rhombohedral Bi2GaIn [R3m] (-1.6% biaxial strain in the (0001) plane) was studied in PET-MAD-S 1.6 (machine-learned potential), where its atomic volume equals 34.5 Å^3/atom.
CuPt-ordered GaInP2 was studied in PET-OMAD-S (machine-learned potential), where its atomic volume equals 22.7 Å^3/atom.
In the lab, unstrained O2Ti (I41/amd) shows a volume of 12.01 Å³/atom (diffraction). Within PET-OMat-S (machine-learned potential), anatase O2Ti (-3% biaxial strain in the (110) plane) is found to have an atomic volume of 11.4 Å^3/atom.
Within r²SCAN, TaWMo2P4 [Pmm2] is found to have an atomic volume of 14.8 Å^3/atom.
In experiments on unstrained SZn (15-layer polytype, R3m), the volume is 19.85 Å³/atom (diffraction). 15R-SZn (-3.6% uniaxial strain along [11-20]) was studied in Stillinger-Weber (force field), where its atomic volume equals 19.6 Å^3/atom.
Within MACE-MPA-0 (machine-learned potential), trigonal GaN6Sc2Y3 [P3m1] (-0.8% biaxial strain in the (11-20) plane) is found to have an atomic volume of 12.7 Å^3/atom.
Within PBEsol, cubic GaSb [Pm-3m] is found to have an atomic volume of 22.1 Å^3/atom.
Experiment gives unstrained MgO4Rh2 (Fd-3m) a volume of 11.08 Å³/atom (diffraction). spinel MgO4Rh2 (+1% biaxial strain in the (111) plane) was studied in MACE-MPA-0 (machine-learned potential), where its atomic volume equals 11.7 Å^3/atom.
Within PBEsol, RbK5I6 [C2/m] is found to have an atomic volume of 43.7 Å^3/atom.
Within SevenNet-l3i5+D3(BJ) (machine-learned potential), GaAl2BAs4 [Cm] is found to have an atomic volume of 20.3 Å^3/atom.
Measurements on MoP (P-6m2) find a volume of 14.35 Å³/atom (diffraction). hexagonal MoP [P63/mmc] was studied in PBEsol, where its atomic volume equals 14.2 Å^3/atom.
ZrTi2N3 [P-3m1] (+1.5% biaxial strain in the (0001) plane) was studied in PET-MAD-S 1.6 (machine-learned potential), where its atomic volume equals 10.6 Å^3/atom.
Within PBEsol, monoclinic NbPtSi2 [P21/m] (at 6 GPa) is found to have an atomic volume of 14.6 Å^3/atom.
trigonal Ga4S3Se [P3m1] was studied in PET-MAD-S 1.6+D3(BJ) (machine-learned potential), where its atomic volume equals 22.1 Å^3/atom.
cubic BaHfO6SnSr [F-43m] was studied in PBEsol, where its atomic volume equals 13.9 Å^3/atom.
monoclinic Ag2Cu3PdSn2 [Pm] was studied in PET-MAD-S 1.6 (machine-learned potential), where its atomic volume equals 15.9 Å^3/atom.
Experimentally, IrTi3 (Pm-3n) has a volume of 15.64 Å³/atom (diffraction). A15 IrTi3 was studied in PET-MAD-S 1.6 (machine-learned potential), where its atomic volume equals 15.7 Å^3/atom.
Within PET-OMAD-S (machine-learned potential), Cs2PtGe2 [P-3m1] is found to have an atomic volume of 43.8 Å^3/atom.
orthorhombic GeO2Sn [Pmn21] was studied in rVV10, where its atomic volume equals 18.7 Å^3/atom.
Within rigid-ion Morse (force field), monoclinic MgO2Zn [Pm] is found to have an atomic volume of 11.8 Å^3/atom.
cubic Cl6Mo [Im-3m] was studied in r2SCAN+rVV10, where its atomic volume equals 33.9 Å^3/atom.
Within PBEsol, rhombohedral SiSn [R-3m] is found to have an atomic volume of 26.9 Å^3/atom.
Within PBE, rhombohedral C2ScV [R-3m] (-0.75% biaxial strain in the (0001) plane) is found to have an atomic volume of 10.4 Å^3/atom.
Within LDA, IrCu3 [Fm-3m] is found to have an atomic volume of 11.8 Å^3/atom.